Simulation summary

compound  symmetry  case  theory  volume [Å³/atom]  observed
HfN4Ti2Zr  Cm  +1.5% uniaxial strain along [010]  PET-MAD-S 1.6 (machine-learned potential)  10.9  -
Al2Mg3S6  R3  -  DFT (PBEsol)  22.7  -
Al5Ti3  Pmmm  -  EAM (force field)  17.2  -
S2SeTeZr2  P3m1  -  optB88-vdW  25.6  -
4H-silicon  -  -  DFT (PBEsol)  20.0  Si (Fd-3m): volume 20.02 Å³/atom (diffraction)
HfS4V  P-4m2  -  DFT (PBEsol)  18.0  -
Na2NbO6Ta  R3  -1.5% biaxial strain in the (0001) plane  r2SCAN meta-GGA  11.7  -
AlAsIn2P2  P3m1  -  GFN1-xTB (tight binding)  24.8  -
CsNiO4Si  P31c  -  PBE+U  17.0  -
vanadium dioxide(B)  C2/m  -1% biaxial strain in the (100) plane  DFT (PBE)  11.3  unstrained VO2 (C2/m): volume 11.42 Å³/atom (diffraction)
Se4TaW  P-6m2  -  rVV10  22.1  -
hcp yttrium  -  -  MEAM (force field)  33.2  volume 33.01 Å³/atom (diffraction)